Calculated properties

Sb$_{3}$As (space group Pmm2, No. 25)
functional: HSE06 hybrid DFT
calculated E$_{g}$^SOC: 0.00 eV

PaUO$_{4}$ (space group P4/mmm, No. 123)
functional: r²SCAN+U
calculated E$_{g}$^SOC: 0.00 eV

Ta$_{4}$Fe$_{3}$Ru (space group P4/mmm, No. 123)
functional: r2SCAN meta-GGA
calculated E$_{g}$^SOC: 0.00 eV

CuHTe (space group P$\bar{1}$, No. 2)
functional: r²SCAN+rVV10
calculated E$_{g}$^SOC: 0.00 eV

Ca$_{5}$Au$_{10}$Cd$_{2}$ (space group Cmce, No. 64)
functional: r2SCAN meta-GGA
calculated E$_{g}$^SOC: 0.00 eV

Ca4AuInN2 (space group Amm2)
functional: HSE06 hybrid DFT
calculated E$_{g}$^SOC: 0.00 eV

Tl$_{8}$HgS$_{4}$ (space group R$\bar{3}$m, No. 166)
functional: r²SCAN+rVV10
calculated E$_{g}$^SOC: 0.00 eV

Ni$_{3}$PtSi$_{2}$ (space group P4mm, No. 99)
functional: HSE06 hybrid DFT
calculated E$_{g}$^SOC: 0.00 eV

USnSe4 (space group C2/m)
functional: r²SCAN+rVV10
calculated E$_{g}$^SOC: 0.00 eV

Sr$_{7}$Sn$_{3}$O$_{2}$ (space group Cmmm, No. 65)
functional: HSE06 hybrid DFT
calculated E$_{g}$^SOC: 0.00 eV

K$_{4}$PtO$_{4}$ (space group I4/m, No. 87)
functional: r2SCAN meta-GGA
calculated E$_{g}$^SOC: 0.00 eV

NiSbS (nickel antimony sulfide) (space group Pmn2$_{1}$, No. 31)
functional: r2SCAN meta-GGA
calculated E$_{g}$^SOC: 0.00 eV
experiment: NiSbS (P213): band gap 0 eV (metallic, no gap)

CaYbPI (space group R3m, No. 160)
functional: r²SCAN+rVV10
calculated E$_{g}$^SOC: 0.00 eV

BaNiIrGa (space group R3m, No. 160)
functional: r2SCAN meta-GGA
calculated E$_{g}$^SOC: 0.00 eV

Sc2VIr5B2 (space group P4/mbm)
functional: r2SCAN meta-GGA
calculated E$_{g}$^SOC: 0.00 eV

Y$_{2}$Ti$_{2}$O$_{5}$Te$_{2}$ (space group I4/mmm, No. 139)
functional: HSE06 hybrid DFT
calculated E$_{g}$^SOC: 0.00 eV